Calculated properties

| compound | symmetry | system | theory | remark | result | measured |
|---|---|---|---|---|---|---|
| HfVIr | Cmcm | (112) surface | r2SCAN meta-GGA | - | work function 3.95 eV | - |
| LaSe2 | P21/c | - | HSE06 hybrid DFT | - | calculated minimum direct band gap 1.25 eV | - |
| Ca2MnF6 | I4/mmm | - | r²SCAN+U+rVV10 | - | shear modulus 32 GPa; Young's modulus E 87 GPa | - |
| Hg3BeTe4 | No. 121 | - | r2SCAN meta-GGA | - | crystal density 7.35 g/cm³; energy relative to the most stable decomposition products 18 meV/atom; cohesion energy 2.03 eV/atom | - |
| Ti2BN | No. 63 | - | r2SCAN meta-GGA | - | net spin moment 0.00 μB/atom | - |
| Cs3AuSn4 (110) | No. 59 | - | r2SCAN meta-GGA | may be polar | surface energy per unit area 0.23 J/m² | - |
| AuSbTe | No. 12 | - | r²SCAN+rVV10 | - | net spin moment 0.00 μB/atom | - |
| Cu20TaO12(AsO4)7 | P1 | - | r²SCAN+U | - | shear modulus 42 GPa; Young's modulus E 110 GPa | - |
| Ta3Cd2N | No. 213 | - | r2SCAN meta-GGA | - | ΔH_f -0.32 eV/atom | - |
| NbMo4Ni4P4 | I4/m | - | r2SCAN meta-GGA | +2.06 eV and +1.51 eV on other faces | r²SCAN adsorption energy of C 1.55 eV | - |
| Ca2Pd3Al | R-3m | - | r2SCAN meta-GGA | - | compression modulus 93 GPa | - |
| perovskite CaTcO3 (121) | - | - | r2SCAN meta-GGA | - | surface energy per unit area 1.56 J/m² | - |
| YCuW2O8 | No. 13 | NM calculation | HSE06 hybrid DFT | - | calculated E_gap 2.45 eV | - |
| α-cristobalite gallium(III) phosphate | - | - | r2SCAN meta-GGA | - | shear modulus 25 GPa; Young's modulus E 53 GPa | - |
| L21 MgNi2Sb (221) | - | NM calculation | r2SCAN meta-GGA | perhaps lowered by a distortion | surface energy per unit area 0.89 J/m² | - |
| Pb3GeO5 | P21 | - | r2SCAN meta-GGA | - | average volume per atom 17.2 Å³ per atom | volume 16.69 Å³/atom (diffraction) |
| SrCaP2 | P-62m | - | HSE06 hybrid DFT | - | calculated minimum direct band gap 1.82 eV; calculated SOC-corrected band gap 1.13 eV; crystal density 3.01 g/cm³; energy relative to the most stable decomposition products -3 meV/atom | - |
| scheelite-type sodium cerium double molybdate | No. 82 | - | r2SCAN meta-GGA | the magnetic order is undecided | max. atomic moment 0.94 μ_B; spontaneous magnetization 0.07 T; energy advantage of parallel spin alignment over the best alternative arrangement 0.0 meV per magnetic atom | - |
| InSbTe2 (01-18) | No. 160 | - | r²SCAN+rVV10 | - | surface energy per unit area 0.32 J/m² | - |
| Pa3Al | No. 139 | - | r2SCAN meta-GGA | - | average volume per atom 22.8 Å³ per atom | - |
| BaSn(AsO4)2 | C2/m | - | a search for surface states (r²SCAN) | may differ on a face or cut of like energy | calculated band gap narrowing due to unoccupied surface states 0.04 eV; calculated extent of occupied surface states into the band gap 0.56 eV; calculated energy range of the band gap covered by surface states 0.60 eV | - |
| Al6C3N2 | R-3m | - | HSE06 hybrid DFT | - | calculated minimum direct band gap 1.31 eV; crystal density 3.05 g/cm³; energy relative to the most stable decomposition products 102 meV/atom | density 3.04 g/cm³ |
| La2Pt2O7 | Fd-3m | - | an optimally tuned hybrid with spin-orbit coupling | - | calculated E_gap 2.42 eV | - |
| Ba2V5O9 | No. 123 | - | GGA-PBEsol | - | average volume per atom 11.1 Å³ per atom | - |